Calculated properties

We ran PET-OMAD-S (machine-learned potential) on the In1 La1 Pd1 Pt1 (10-10) surface (P63mc, #186) (12.0 Å film) and found that its surface energy γ is 1.3 J/m².
We ran HSE06 on Zr2Pt2GaSb (I-42d) and found that its theoretical E_gap is 1.4 eV.
We ran HISS+SOC on the Ge1 Hf1 Pt1 (001) surface (Pnma, #62) (19.1 Å film) and found that its surface energy γ is 2.4 J/m².
We ran HISS on the Ge2 La3 Ni3 (110) surface (Cmcm, #63) (7.8 Å film) and found that its density of states within about 0.2 eV of the Fermi energy is 0.411 states/eV per atom.
We ran PET-OMat-S (machine-learned potential) on a neutral Sc-site vacancy in Ni4 Rh1 Sc1 (F-43m, #216) (24-atom cell, from the pure elements) and found that its defect formation enthalpy ΔHf is 4.7 eV.
When Sn1 Ta3 (Pm-3n, #223) is calculated with MACE-MPA-0 (machine-learned potential), the average volume per atom is 19 A^3/atom. In the lab, it shows a volume of 18.36 Å³/atom (diffraction).
We ran r²SCAN+D4+SOC on neutral antisite In on the Au sublattice (site 2 of 2) in Au4 In1 Sb1 (P2/c, #13) (24-atom cell) and found that its density of states within about 0.4 eV of the Fermi energy is 0.345 states/eV per atom.
We ran PBEsol on As5 In7 Sb2 (I-4m2, #119) and found that its theoretical HOMO-LUMO gap is 0.000 eV.